URhGa (P-62m): theory against experiment

Net moment
- expt.: 0.13 μB (saturation moment per atom, Fe2P type, polycrystal, 4.2 K, spontaneous moment)
- expt.: 0.39 μB (saturation moment per atom, 1.8 K, spontaneous magnetisation along c)
- calculated, r2SCAN: 0 μB/atom
- calculated, N12: 0.638 μB/atom
- calculated, LDA: 0.52 μB/atom
- calculated, PBEsol: 0.575 μB/atom
- calculated, LDA+SOC: 0.389 μB/atom

Lattice constant c
- expt.: 3.945 Å (Fe2P type)
- calculated, PBEsol: 4.072 Å

Lattice constant a
- expt.: 7.006 Å (Fe2P type)
- expt.: 7.006 Å (295 K)
- expt.: 7.002 Å (Fe2P type)
- calculated, PBEsol: 6.732 Å

Band gap
- expt.: 0 eV (ZrNiAl type, a metal, no gap)
- calculated, LDA+SOC: 0.00 eV
- calculated, N12: 0.00 eV
- calculated, PBEsol: 0.00 eV
- calculated, LDA: 0.00 eV
- calculated, r2SCAN: 0.00 eV